First-principles data

Crystal & Symmetry & Theory & Volume [Å³/atom] & experimental value \\
\hline
C$_2$N$_4$O$_4$S$_3$ & C2/c & r2SCAN+D3(BJ) & 15 & volume 15.61 Å³/atom (293 K, diffraction) \\